DFT results

In7Ag (P-6m2) by DFT (LDA) → calculated band gap 0.0 eV
(001) fcc Rh surface, film 17.0 angstroms in thickness by DFT-r2SCAN → calculated band gap 0.0 eV [measured: bulk Rh (Fm-3m): band gap 0 eV (a metal, no gap)]
TaSn2 (P6422), (0001) surface, 14.8 Å film by DFT-r2SCAN → calculated band gap 0.0 eV
(001) HfNTi surface (C2/m), film 14.5 angstroms in thickness by DFT-PBEsol → calculated band gap 0.0 eV